1. orthorhombic VBr₃ (space group Fddd, orthorhombic): r2SCAN+U+rVV10 J_s 0.00 T
2. orthorhombic VO (space group Pmmn, orthorhombic): r2SCAN+U J_s 0.00 T, FM stabilisation energy against the most favourable competing order -329 meV per magnetic atom
3. monoclinic Ca₂Co₃O₇ (space group C2/m, monoclinic): r2SCAN (remark: the magnetic order is undecided) J_s 0.00 T
4. monoclinic Co₉P (space group C2/m, monoclinic): r2SCAN J_s 1.60 T, FM stabilisation energy against the most favourable competing order 16.9 meV per magnetic atom
5. Ba2InOsO6 (space group Fm-3m): r2SCAN J_s 0.00 T
6. MgV2O4 (space group I41/amd): r2SCAN J_s 0.00 T, FM stabilisation energy against the most favourable competing order -33 meV per magnetic atom
7. triclinic Fe₂O₃ (space group P1̄, triclinic): r2SCAN+U J_s 0.53 T [lab value: Fe2O3 (cubic spinel, Fd-3m): saturation magnetisation 0.503 T (approximate, acicular particles)]
8. brownmillerite-type Ca₂Co₂O₅ (space group Ima2, orthorhombic): r2SCAN+U J_s 0.22 T, absolute value of the spin polarization at E_F 79 %, FM stabilisation energy against the most favourable competing order -37 meV per magnetic atom
9. Gd2Mo2O7 (space group I41/a): r2SCAN+U J_s 1.50 T, FM stabilisation energy against the most favourable competing order 1 meV per magnetic atom [lab value: Gd2Mo2O7 (cubic pyrochlore, Fd-3m): saturation moment per atom 1.436 μB (powder, 2.5 K, magnetisation)]
10. angelellite (Fe₄O₃(AsO₄)₂) (space group P1̄, triclinic): r2SCAN+U J_s 0.00 T
11. cubic Ba₂CrNbO₆ (space group Fm3̄m, cubic): r2SCAN J_s 0.00 T
12. cubic Ra₂NbWO₆ (space group Fm3̄m, cubic): r2SCAN+U J_s 0.00 T
13. tetragonal Rb₃CrS₄ (space group P4̄2₁c, tetragonal): r2SCAN J_s 0.00 T
14. rhombohedral CoFe₂V₃O₈ (space group R3̄m, rhombohedral): r2SCAN J_s 0.00 T, absolute value of the spin polarization at E_F 100 %, FM stabilisation energy against the most favourable competing order -192 meV per magnetic atom
15. YPd3B2 (space group P6/mmm): PBE J_s 0.00 T, absolute value of the spin polarization at E_F 0.0 %